DFT results

Q: What does r²SCAN give for C4HfNbTa2 (No. 123)?
A: The density of states within about 0.2 eV of the Fermi level is 0.299 states/eV per atom.

Q: What does PET-OMat-S (machine-learned potential) give for BaBiO6SrV (No. 146) (cell parameters taken from BaSrBiSbO6) (remark: without LO-TO splitting)?
A: The highest zone-center phonon is 702 cm⁻¹.

Q: What does PET-OMat-S (machine-learned potential) give for InRh2Zn (No. 123) (+1% equibiaxial strain in (110)) (remark: without LO-TO splitting)?
A: The highest zone-center phonon is 195 cm⁻¹.

Q: What does SevenNet-0+D3(BJ) (machine-learned potential) give for Br2H3ITe3Th3 (No. 8) (cell parameters taken from Th3Se3H3IBr2) (remark: without LO-TO splitting)?
A: The highest zone-center phonon is 1055 cm⁻¹.

Q: What does GGA-PBEsol give for rubidium tantalate (RbTaO3) (No. 221)?
A: The shear modulus (Hill average) is 132.6 GPa, the Young's modulus (Hill average) is 326.3 GPa, the elastic constant C11 is 435.7 GPa, the elastic constant C12 is 84.92 GPa and the elastic constant C44 is 109.8 GPa.

Task: estimate the r²SCAN result for magnesium orthosilicate (Mg2SiO4) (No. 36).
Answer: static dielectric constant 15.0
When Mg2SiO4 (forsterite, Pnma) is measured, the static permittivity is 6.22 (298 K).

Q: What does HSE give for C2CdNiO6 (No. 148) (+1% equibiaxial strain in (0001))?
A: The largest spin moment on one atom is 1.781 μB, the energy relative to the unstrained cell is 1.532 meV/atom and the mean in-plane stress, positive in tension is 2.382 GPa.

Task: estimate the HISS result for MoW2 (No. 63).
Answer: volume 15.6 Å³ per atom

Q: What does DFT-LDA give for YVO4 (I41/amd) (at 3 GPa)?
A: The calculated smallest direct gap is 2.714 eV.
In the lab, YVO4 (zircon, I41/amd) at ambient pressure shows a band gap of 3.8 eV (single crystal, optical absorption and reflectance).

Task: estimate the MACE-MPA-0 (machine-learned potential) result for AsGeSb3SiZn2 (No. 1).
Answer: volume 27.3 Å³ per atom

Task: estimate the r²SCAN result for AuCu2PS4 (No. 121).
Answer: formation energy -0.27 eV per atom

Task: estimate the r²SCAN+D3(BJ) result for bismuth(III) sulfide (Bi2S3) (No. 15).
Answer: highest zone-centre vibration of the computed cell 295.5 cm⁻¹

Task: estimate the vdW-DF3-opt2 result for Cl5FPb2 (No. 107) (remark: doubtful).
Answer: hole mass (harmonic mean over directions) 1.914 m_e

Q: What does HSE give for As3Ir4SbSe4 (No. 146) (remark: doubtful: it includes the strain energy of another functional's geometry)?
A: The energy of mixing from IrSbSe and IrAsSe in the P213 structure is 24.19 meV/atom.

Task: estimate the GGA-PBEsol result for AsC2SeTi4 (No. 187).
Answer: formation energy -1.09 eV per atom

Q: What does r²SCAN+D3(BJ) give for O2SSb2 (No. 11)?
A: The volume is 21.3 Å³ per atom.

Q: What does mBJ give for Cd3Mg2S4Se (No. 160)?
A: The hole mass (harmonic mean over directions) is 0.630 m_e.

Task: estimate the GGA-PBEsol result for K2PtSe2 (No. 71).
Answer: static dielectric constant 10.1

Task: estimate the HSE result for KNN (KNaNb2O6) (No. 6) (-0.75% equibiaxial strain in (001)).
Answer: calculated smallest direct gap 4.054 eV

Q: What does HSE give for MoNiRuW (No. 25)?
A: The volume is 13.7 Å³ per atom.

Q: What does SCAN+rVV10 give for CoHfNiZr (No. 38)?
A: The density of states within about 0.2 eV of the Fermi level is 0.789 states/eV per atom and the mean Fermi velocity is 2.935 10⁵ m/s.

Task: estimate the GGA-PBEsol result for Fe3La2Si6Y (No. 12).
Answer: volume 17.1 Å³ per atom

Q: What does r²SCAN give for AgTa (No. 123)?
A: The formation energy is 0.41 eV per atom.

Q: What does HSE12s give for Au5Ca (No. 216)?
A: The calculated band gap is 0.00 eV.
In experiments on Au5Ca (F-43m), the band gap is 0 eV (AuBe5 type, a metal, no gap).

Task: estimate the HSE03 result for ordered MgSe0.5Te0.5 (No. 122) (+1.5% equibiaxial strain in (100)).
Answer: calculated band gap 3.00 eV

Q: What does SevenNet-0 (machine-learned potential) give for I4KLi2Na (No. 121)?
A: The elastic constant C44 is 5.46 GPa and the Poisson's ratio (Hill average) is 0.326.

Task: estimate the TPSS result for LiNaS4Ta2 (No. 164).
Answer: calculated smallest direct gap 1.525 eV

Q: What does PET-MAD-S 1.6 (machine-learned potential) give for Ag2GeS4Zn (No. 121)?
A: The volume is 21.4 Å³ per atom.

Q: What does PET-OMat-S (machine-learned potential) give for ordered Sn0.25Si0.75 (No. 156) (uniaxial [0001] strain of -1%)?
A: The energy relative to the unstrained cell is 1.044 meV/atom and the uniaxial stress, positive in tension is -1.415 GPa.

Task: estimate the DD-RSH-CAM+SOC result for BeHg2MgTe4 (I-4).
Answer: calculated band gap 1.50 eV

Q: What does HSE12 give for C49 HfSi2 (Cmcm) (at 16 GPa)?
A: The lowest optical phonon at the zone centre (negative if imaginary) is 138.5 cm⁻¹.

Task: estimate the TM result for WMoAl2 (Pm) (remark: doubtful).
Answer: mean Fermi velocity 4.813 10⁵ m/s